monoclinic MoF5 in C2/m, no. 12 by vdW-DF3-opt2 -> average volume per atom 14.2 Å³/atom; vs measured: volume 14.65 Å³/atom (diffraction)